{"compound": "Hf3MoN4", "space_group": "No. 187", "method": "PBEsol", "DOS near EF (about ±0.2 eV) [states/eV per atom]": 0.523}
{"compound": "rock-salt ZrN", "space_group": "Fm-3m", "method": "r2SCAN", "formation energy from the elements [eV atom⁻¹]": -1.94, "experiment": "formation enthalpy = -87 kcal/mol (298 K)"}
{"compound": "N3NbTaTi", "space_group": "No. 107", "system": "in the unit cell of HfTiNbN3", "method": "PBEsol", "product of resistivity and electron mean free path along the c direction [10⁻¹⁶ Ω m²]": 6.748}
{"compound": "rock salt strontium monosulfide", "system": "+3.6% strain applied along the [111] axis", "method": "PBEsol", "remark": "without LO-TO splitting", "highest optical phonon frequency at Γ [cm-1]": 181, "experiment": "unstrained SrS (Fm-3m): zone-centre TO phonon = 185 cm⁻¹"}
{"compound": "copper", "space_group": "No. 225", "method": "r2SCAN+rVV10", "DOS near EF (about ±0.2 eV) [states/eV per atom]": 0.284, "avg. Fermi velocity vF [10⁵ m/s]": 11.50}
{"compound": "marcasite-type iron diphosphide", "method": "PET-OMAD-S (machine-learned potential)", "remark": "without LO-TO splitting", "highest optical phonon frequency at Γ [cm-1]": 501}
{"compound": "B11 TiAu", "space_group": "P4/nmm", "method": "PET-OMAD-S (machine-learned potential)", "polycrystalline shear modulus in the Voigt-Reuss-Hill approximation [GPa]": 68.87, "Hill-averaged Young's modulus [GPa]": 179.1, "elastic constant C11 [GPa]": 195.7, "elastic constant C12 [GPa]": 140.4, "elastic constant C13 [GPa]": 113.5, "elastic constant C33 [GPa]": 219.9}
{"compound": "AlB2-type zirconium boride", "space_group": "No. 191", "system": "+0.5% (10-10) biaxial strain", "method": "r2SCAN", "DOS near EF (about ±0.2 eV) [states/eV per atom]": 0.100, "strain-induced change in total energy [meV/atom]": 0.957, "mean in-plane stress σ∥ (positive = tensile) [GPa]": 2.963}
{"compound": "ordered Hf0.75Zr0.25N", "space_group": "No. 123", "method": "HSE06", "calculated energy band gap [eV]": 0.00}
{"compound": "Al3CoTi", "space_group": "No. 156", "method": "PET-OMat-S (machine-learned potential)", "K0 [GPa]": 109}
{"compound": "cubic tripotassium bismuthide", "method": "r2SCAN+D3(BJ)", "average electron effective mass [m0]": 0.11}
{"compound": "AuHf2", "space_group": "No. 139", "system": "+2.4% (001) biaxial strain", "method": "PET-OMAD-S (machine-learned potential)", "mean atomic volume [Å3/atom]": 20.0, "experiment": "unstrained AuHf2 (I4/mmm): volume = 20.19 Å³/atom (diffraction)"}